Within DFT-PBEsol, Cd<sub>2</sub>Cu<sub>3</sub>Co<sub>3</sub>N<sub>2</sub> in P-4m2, #115 ((001)-plane biaxial strain: +1.6%) is found to have a density of states within about 0.2 eV of the Fermi level of 0.420 states/eV per atom, a spin polarisation near the Fermi level of -13.30 %, a largest spin moment on one atom of 0.902 μB, an energy relative to the unstrained cell of 5.336 meV/atom and a mean in-plane stress, positive in tension of 4.648 GPa.

Na2MgC2O6 in R-3 (at 7.5 GPa) was studied in HSE06+D3(BJ)-ATM, where its calculated band gap equals 6.60 eV.

Within DFT (r2SCAN), InHF<sub>2</sub> in P4/mmm, #123 (fixed ScHF<sub>2</sub> cell) is found to have a mean electron mass of 0.33 electron masses.

ZrHfCo<sub>4</sub>Si<sub>4</sub> in Cmmm, #65 was studied in DFT-PBE (remark: doubtful: it includes the strain energy of another functional's geometry), where its energy of formation equals -0.78 eV per atom.

Cu2AlGaO4 in Imm2 (+1% biaxial strain in the (001) plane, other dimensions held) was studied in DFT (LDA), where its mean electron mass equals 0.52 electron masses.

Within DFT-PBE, Ga<sub>3</sub>ScO<sub>6</sub> in R-3, #148 (fixed ScIn<sub>3</sub>O<sub>6</sub> cell) is found to have a mean distance to the nearest neighbour of 2.054 Å and a mean distance from the Ga site to its 6 nearest neighbours of 2.143 Å.

Within rev-vdW-DF2, 2H-WS<sub>2</sub> in P6<sub>3</sub>/mmc, #194 is found to have a shear modulus (Hill average) of 43.65 GPa, a Young's modulus (Hill average) of 105.3 GPa, an elastic constant C11 of 244.0 GPa, an elastic constant C12 of 53.74 GPa and an elastic constant C13 of 10.79 GPa. Experimentally, WS2 (P63/mmc) has a Young's modulus of 302.4 GPa (monolayer).

Within DFT-PBE, KCrAs2S7 in C2 (remark: doubtful: it includes the strain energy of another functional's geometry) is found to have an energy of formation of -0.38 eV per atom.

Si<sub>5</sub>C<sub>3</sub>Ge<sub>2</sub> in Imm2, #44 (under 1.5 GPa) was studied in GFN1-xTB (tight binding) (remark: doubtful: it relaxed to a cell whose proportions differ from the given one's by over 8%), where its calculated band gap equals 0.00 eV.

Al<sub>2</sub>Ni<sub>3</sub>O<sub>6</sub> in Pnnm, #58 was studied in DFT (r2SCAN), where its net moment equals 0.00 μB per atom.

Within LAK, Mn2AlAs in P21 is found to have a density of states within about 0.2 eV of the Fermi level of 0.512 states/eV per atom, a spin polarisation near the Fermi level of -14.34 % and a largest spin moment on one atom of 2.925 μB.

Within GFN1-xTB (tight binding), β-Si<sub>3</sub>N<sub>4</sub> ((0001)-plane biaxial strain: -1%) is found to have a calculated smallest direct gap of 5.463 eV. Experiment gives unstrained Si3N4 (cubic spinel, Fd-3m) a band gap of 4.8 eV (powder, soft X-ray absorption and emission spectroscopy).